Computed values

## NbSi3C3Sn in Pm, No. 6
DFT (LDA) results
remark: doubtful: it includes the strain energy of another functional's geometry
formation energy per atom: 0.45 eV/atom

## Ag2Rh5 in I4/mmm, +3% uniaxial strain along [001]
DFT-r2SCAN results
a: 2.698 angstrom
length of lattice vector c: 28.61 angstrom
volumetric mass density: 11.65 g/cm^3
mean nearest-neighbour (NN) spacing: 2.672 angstrom
shortest bond length from Ag to its first coordination sphere: 2.698 angstrom
longest center-to-vertex distance in the Ag coordination polyhedron: 3.011 angstrom

## ordered Rb2S0.5Se0.5 in P4/mmm, No. 123
DFT-r2SCAN results
volumetric mass density: 3.035 g/cm^3
mean nearest-neighbour (NN) spacing: 3.406 angstrom
a: 5.592 angstrom
length of lattice vector c: 7.924 angstrom
average of the 10 shortest interatomic distances from the Rb site: 3.745 angstrom

## ZrGaAl2 in I4/mmm, No. 139, at 15 GPa
DFT-r2SCAN results
average volume per atom: 15.7 Å^3/atom

## Mo2InGaO8 in Imm2
DFT-r2SCAN results
DOS within ~0.4 eV of E_F: 0.238 states/eV per atom
electron spin polarization in an energy window around E_F: 79.15 %
max. atomic spin moment m_s: 0.896 μ_B

## Sr2ZnO2I2 in C2/m, No. 12
DFT (LDA) results
remark: doubtful: it includes the strain energy of another functional's geometry
formation energy per atom: -2.29 eV/atom

## Hf3S3Se2Te in P3m1, No. 156, +2.25% biaxial strain in the (0001) plane
r2SCAN+D3(BJ)-ATM results
E(ε) − E(0): 10.90 meV per atom
average of the two in-plane principal stresses (tension taken as positive): 3.020 GPa

## Pd3Al2GaO6 in C2/m, No. 12
DFT-r2SCAN results
average volume per atom: 10.7 Å^3/atom

## ordered Mg0.2Cd0.4Zn0.4O in R3m, No. 160
DFT-PBEsol results
remark: doubtful: the gap is so narrow that the bands may be inverted
electron band mass: 0.09 m_e

## Ga2TaNbO8 in Cmmm
DFT-r2SCAN results
m_h* (harmonic average over directions): 1.745 m_e

## HfTi5N6 in P-6m2, No. 187
DFT-PBEsol results
remark: without LO-TO splitting
highest optical phonon frequency at Γ: 706 1/cm

## Y3AuAl3Si2 in P-62m, No. 189
HSEsol results
DOS within ~0.2 eV of E_F: 0.412 states/eV per atom

## SrCaMgSe3 in C2/c
CAM-B3LYP results
average volume per atom: 26.1 Å^3/atom

## TiNbRu3Ga in Amm2, No. 38, -1.5% uniaxial strain along [001]
DFT-HSE06 results
average volume per atom: 14.3 Å^3/atom

## HgZnS2 in P3m1
DFT-PBEsol results
remark: without LO-TO splitting
highest optical phonon frequency at Γ: 332 1/cm

## CsTlO2 in R-3m, No. 166, -2.25% biaxial strain in the (0001) plane, other dimensions held
r2SCAN+D3(BJ)-ATM results
lowest ω_opt(Γ) (< 0 if imaginary): 56.54 1/cm
mean high-frequency relative permittivity: 4.995
n_∞ (orientational average): 2.235

## KAg2CuO2 in I4/mmm
SevenNet-l3i5 (machine-learned potential) results
lowest ω_opt(Γ) (< 0 if imaginary): 46.99 1/cm

## InGa3Al2P4As2 in Cm, No. 8
DFT-PBEsol results
electron band mass: 0.10 m_e

## SnSe in P3m1, No. 156, +2.4% biaxial strain in the (0001) plane
r2SCAN+rVV10 results
out-of-plane strain normal to (0001): -2.890 %

## CaBi2O4 in R-3m, No. 166
rVV10 results
average volume per atom: 18.9 Å^3/atom

## MgVO2 in C2/m, No. 12, +1% uniaxial strain along [100]
DFT-r2SCAN results
average volume per atom: 9.6 Å^3/atom

## TiSiC2 in Cm, No. 8
DFT-r2SCAN results
formation energy per atom: -0.23 eV/atom

## Zr4AgGa in I422, No. 97
DFT (LDA) results
DOS within ~0.4 eV of E_F: 1.205 states/eV per atom

## CaMn2As2 in P-3m1, No. 164, +3% biaxial strain in the (0001) plane, other dimensions held
SevenNet-l3i5 (machine-learned potential) results
remark: not the ground state
E(ε) − E(0): 12.84 meV per atom
average of the two in-plane principal stresses (tension taken as positive): 3.113 GPa

## ordered GeS0.5Se1.5 in Cm, No. 8, -2.4% biaxial strain in the (001) plane
PBEsol+D3(BJ) results
E(ε) − E(0): 8.304 meV per atom
average of the two in-plane principal stresses (tension taken as positive): -2.077 GPa

## Ta3Pt in Pm-3n
DFT-r2SCAN results
formation energy per atom: -0.45 eV/atom

## TaCo2B2 in I4/mmm, No. 139
DFT-PBEsol results
bulk modulus K: 317 GPa

## W2N in Pnnm, No. 58
SevenNet-0 (machine-learned potential) results
average volume per atom: 12.3 Å^3/atom

## ordered Cd0.25Hg0.75Te in Amm2, No. 38
SCAN+rVV10 results
formation energy per atom: -0.16 eV/atom

## Ti2ZrVGe2 in P-4m2, No. 115
HSEsol results
bulk modulus K: 145 GPa

## Fr2MnI2Cl4 in I4/mmm, No. 139, +0.5% biaxial strain in the (001) plane
DFT-r2SCAN results
average volume per atom: 35.0 Å^3/atom

## Bi4O7 in P-1, No. 2, -3% biaxial strain in the (100) plane
DFT-r2SCAN results
a: 6.873 angstrom
lattice parameter b: 6.796 angstrom
length of lattice vector c: 7.583 angstrom
volumetric mass density: 9.525 g/cm^3
mean nearest-neighbour (NN) spacing: 2.132 angstrom
shortest bond length from Bi to its first coordination sphere: 2.073 angstrom
lab value: Bi4O7 (P-1): a = 6.725, b = 6.995, c = 7.796 Å (295 K, synchrotron and neutron powder diffraction, on the paper's own axes)